| Compound | Space group | Case | Method | Remark | Highest phonon wavenumber at q = 0 (without LO–TO splitting) [cm⁻¹] | measured |
|---|---|---|---|---|---|---|
| Cd1 Te2 Zn1 | No. 156 | -2.4% biaxial strain in the (0001) plane, other dimensions held | PET-OMat-S (machine-learned potential) | without LO-TO splitting | 174 | - |
| Si1 Te1 Ti1 | - | 2D sheet, on the lattice of ZrSiTe | PBEsol | without LO-TO splitting | 341 | - |
| rock-salt NbC | Fm-3m | - | LDA | without LO-TO splitting | 550 | zone-centre TO phonon 17 THz (zone-centre optical mode, TO and LO not distinguished) |
| Ir4GeSi3 | Pm | - | PET-OMat-S (machine-learned potential) | without LO-TO splitting | 411 | - |
| cubic PbZrO3 | Pm-3m | - | r²SCAN | without LO-TO splitting | 546 | - |
| Fe3 Sn1 | No. 221 | - | PBE | without LO-TO splitting | 252 | - |
| Mg1 Mn1 | No. 221 | - | PBEsol | not the ground state; without LO-TO splitting | 287 | - |
| I1 P1 Pb1 Sr1 | No. 25 | - | PET-OMAD-S+D3(BJ) (machine-learned potential) | without LO-TO splitting | 283 | - |
| C1 Ge3 | No. 10 | - | PBE | without LO-TO splitting | 925 | - |
| Br1 S1 Sb1 | No. 62 | - | PBE+D3(BJ) | without LO-TO splitting | 314 | - |
| Ge1 Sb1 Sc1 Se4 | No. 119 | - | MACE-MPA-0 (machine-learned potential) | without LO-TO splitting | 169 | - |
| CsCl-type RbBr | - | +0.75% uniaxial strain along [110] | SevenNet-l3i5+D3(BJ) (machine-learned potential) | without LO-TO splitting | 77 | RbBr (Fm-3m): highest zone-centre phonon 88 cm⁻¹ (film, far-infrared transmission) |
| HfTiO4 | I-4m2 | +1.5% biaxial strain in the (001) plane, other dimensions held | PBE | without LO-TO splitting | 616 | - |
| Bi1 Ga2 N12 Sc8 Y1 | No. 12 | - | PET-OMat-S (machine-learned potential) | without LO-TO splitting | 641 | - |
| Cd1 Hg3 Se4 | No. 215 | -0.5% biaxial strain in the (001) plane | PET-MAD-S 1.6 (machine-learned potential) | without LO-TO splitting | 174 | - |
| rock-salt BaS | Fm-3m | +2% uniaxial strain along [001] | PBEsol | without LO-TO splitting | 152 | unstrained BaS (Fm-3m): highest zone-centre phonon 150 cm⁻¹ (infrared reflection TO mode) |
| TiAl | P-6m2 | - | LDA | without LO-TO splitting | 354 | - |
| Al4 As1 P3 | No. 8 | +1.2% biaxial strain in the (001) plane | PBE | without LO-TO splitting | 414 | - |
| delta-ZrH₂ | No. 225 | - | PBE | without LO-TO splitting | 1211 | - |
| Fe3Al3Se4O4 | R3m | - | PET-OMat-S (machine-learned potential) | without LO-TO splitting | 722 | - |
| CuAu-ordered InGaSb2 | P-4m2 | +1% biaxial strain in the (001) plane | PET-OMAD-S+D3(BJ) (machine-learned potential) | without LO-TO splitting | 208 | - |
| wurtzite InN | No. 186 | at 1.5 GPa | PET-MAD-S 1.6 (machine-learned potential) | without LO-TO splitting | 579 | InN (F-43m): highest zone-centre phonon 457 cm⁻¹ (film, Raman scattering) |
| Cu2Al3 | P-3m1 | +0.8% biaxial strain in the (0001) plane | PET-OMat-S (machine-learned potential) | without LO-TO splitting | 341 | - |
| HfTi2IrSi4 | Pm | - | MACE-MPA-0 (machine-learned potential) | without LO-TO splitting | 354 | - |
| Ge7 Si1 | No. 156 | -1.5% uniaxial strain along [11-20] | PET-OMAD-S (machine-learned potential) | without LO-TO splitting | 385 | - |
| AuAg2In | P3m1 | - | PBE | without LO-TO splitting | 151 | - |
| Al1 Cu1 Te2 | No. 122 | - | PBE | without LO-TO splitting | 306 | - |
| Al3 In1 N4 | No. 156 | -1.5% biaxial strain in the (0001) plane, other dimensions held | PBEsol | without LO-TO splitting | 833 | - |
| In1 O3 P1 | No. 160 | - | LDA | without LO-TO splitting | 1027 | - |
| zincblende BP | No. 216 | +3% uniaxial strain along [111] | PBE+D3(BJ) | without LO-TO splitting | 813 | unstrained BP (zinc blende, F-43m): highest zone-centre phonon 794 cm⁻¹ (300 K, Raman scattering) |
| As3 In4 P1 | No. 160 | - | PET-OMat-S+D3(BJ) (machine-learned potential) | without LO-TO splitting | 306 | - |
| Cu7 In4 Ni1 | No. 164 | - | PET-OMat-S (machine-learned potential) | without LO-TO splitting | 190 | - |